Calculated properties

compound, symmetry, system, functional, remark, result, expt.
TaNbIr10, C2/m, -, DFT-HSE06, -, N(E) within ~0.4 eV of EF 0.458 states/eV per atom; Voigt–Reuss–Hill shear modulus 229.2 GPa; Young's modulus E in the Hill approximation 568.0 GPa; Hill-averaged Poisson ratio 0.239; polycrystalline longitudinal elastic wave velocity vl 5.641 km s⁻¹; transverse wave speed cT in a polycrystalline solid 3.304 km s⁻¹, -
Sr3Ta2TiO9, P-3m1, -, TM, -, N(E) within ~0.4 eV of EF 0.232 states/eV per atom, -
Rb3NiO2, P42/mnm, +0.75% [110] uniaxial strain, DFT-PBEsol, -, N(E) within ~0.4 eV of EF 0.469 states/eV per atom; spin polarization around the Fermi energy -98.03 %; highest spin magnetic moment among all atomic sites 0.753 μ_B; E_strain 0.221 meV atom⁻¹; uniaxial stress σ (positive in tension) 0.433 GPa, -
Hf2ZrNi4P4, I-42m, -, HISS, -, N(E) within ~0.4 eV of EF 0.172 states/eV per atom, -
Zn2In2GaGe, P1, -, r2SCAN+SOC, -, N(E) within ~0.4 eV of EF 0.328 states/eV per atom, -
Au8Ag3, C2/m, +3% (001) biaxial strain, DFT-PBEsol, "doubtful: the k-mesh, or the interpolation on it, may be too coarse", N(E) within ~0.4 eV of EF 0.267 states/eV per atom, -
NpB2Si, R-3m, -, DFT-PBEsol, -, N(E) within ~0.4 eV of EF 1.555 states/eV per atom; spin polarization around the Fermi energy 69.33 %; highest spin magnetic moment among all atomic sites 3.206 μ_B, -
Nb5Ir7, Pmm2, at 12 GPa, DFT (LDA), "doubtful: the average over energy may be far from the value at the Fermi level itself, and can even change the other way", N(E) within ~0.4 eV of EF 0.792 states/eV per atom, -
Y5Ti3N8, R-3m, -0.8% [1-100] uniaxial strain, HISS, -, N(E) within ~0.4 eV of EF 0.211 states/eV per atom; E_strain 0.949 meV atom⁻¹; uniaxial stress σ (positive in tension) -3.087 GPa, -
HgPb2Sn3Te5Se, Cm, -, DFT-r2SCAN, -, N(E) within ~0.4 eV of EF 0.259 states/eV per atom, -
NaPb2Fe2N3, C2/c, -, DFT-PBEsol, -, N(E) within ~0.4 eV of EF 0.454 states/eV per atom, -
Fe2Co2Cu5Au3, Cm, -0.5% (001) biaxial strain, HSE12s, -, N(E) within ~0.4 eV of EF 0.235 states/eV per atom; spin polarization around the Fermi energy -8.01 %; highest spin magnetic moment among all atomic sites 3.521 μ_B, -
HfZrTi6N8, Fmmm, -, DFT (LDA), -, N(E) within ~0.4 eV of EF 0.401 states/eV per atom, -
MnN, I4/mmm, -, BEEF-vdW, -, N(E) within ~0.4 eV of EF 0.421 states/eV per atom; Voigt–Reuss–Hill shear modulus 117.2 GPa; Young's modulus E in the Hill approximation 292.8 GPa; highest spin magnetic moment among all atomic sites 3.224 μ_B; Hill-averaged Poisson ratio 0.249; polycrystalline longitudinal elastic wave velocity vl 7.465 km s⁻¹, "MnN (theta-MnN, tetragonally distorted NaCl type, I4/mmm): ordered moment 3.3 μB (for Mn, 300 K, neutron powder diffraction)"
Ti2FeIr2PdZnGa, I212121, +2.4% [100] uniaxial strain, vdW-DF2, -, N(E) within ~0.4 eV of EF 0.472 states/eV per atom; spin polarization around the Fermi energy 6.07 %; highest spin magnetic moment among all atomic sites 0.123 μ_B, -
Ti2WCN2, I4mm, at 8 GPa, OFR2, -, N(E) within ~0.4 eV of EF 0.392 states/eV per atom, -
NbWTi2Te8, Pmm2, -, MS0, -, N(E) within ~0.4 eV of EF 0.454 states/eV per atom, -
W3Si4C7, R3m, at 7.5 GPa, v2-sregTM, -, N(E) within ~0.4 eV of EF 0.322 states/eV per atom, -
Co3Zn2B2, Cmmm, no spin, DFT-HSE06, "doubtful: the average over energy may be far from the value at the Fermi level itself, and can even change the other way", N(E) within ~0.4 eV of EF 0.321 states/eV per atom, -
InPbBi, Pnma, -, DFT-HSE06, doubtful, N(E) within ~0.4 eV of EF 0.433 states/eV per atom, -
BaSrGa6AlIn, Imm2, -, DFT-PBEsol, doubtful, N(E) within ~0.4 eV of EF 0.303 states/eV per atom, -
WMo2SnSe8, P3m1, on the lattice of WMo2VSe8, vdW-DF2, -, N(E) within ~0.4 eV of EF 0.279 states/eV per atom, -
ScFeSb, P63mc, alternating spin-up and spin-down (0001) planes, DFT-r2SCAN, -, N(E) within ~0.4 eV of EF 0.749 states/eV per atom; highest spin magnetic moment among all atomic sites 2.188 μ_B, -
MnCo4Ge6, I-42m, -, DFT-HSE06, -, N(E) within ~0.4 eV of EF 0.203 states/eV per atom; spin polarization around the Fermi energy 6.51 %; highest spin magnetic moment among all atomic sites 4.515 μ_B, -
SnNb3Se6Te2, P3m1, at 4.5 GPa, mBEEF, -, N(E) within ~0.4 eV of EF 0.548 states/eV per atom, -
Ba6Re2N6O, R-3, -, DFT-PBEsol, doubtful, N(E) within ~0.4 eV of EF 0.495 states/eV per atom, -
PdPt6Ni5, Immm, -, DFT-PBEsol, -, N(E) within ~0.4 eV of EF 1.450 states/eV per atom; spin polarization around the Fermi energy -35.71 %; highest spin magnetic moment among all atomic sites 0.783 μ_B, -
Ta11Cr, Cmmm, -, SCAN+rVV10, -, N(E) within ~0.4 eV of EF 1.236 states/eV per atom, -
RhIn3, P42/mnm, +0.75% (110) biaxial strain, DFT-r2SCAN, -, N(E) within ~0.4 eV of EF 0.322 states/eV per atom; E_strain 1.192 meV atom⁻¹; average in-plane stress (σxx + σyy)/2 (tensile > 0) 1.156 GPa, -
Nb4Mn4Ni4Al3Ga, P-43m, -, DFT (LDA), -, N(E) within ~0.4 eV of EF 0.841 states/eV per atom, -
ZrMo2SnSe8, P2/m, -, rev-vdW-DF2, -, N(E) within ~0.4 eV of EF 0.477 states/eV per atom, -
Mo2WSi3C6, P3m1, -, DFT-r2SCAN, -, N(E) within ~0.4 eV of EF 0.389 states/eV per atom, -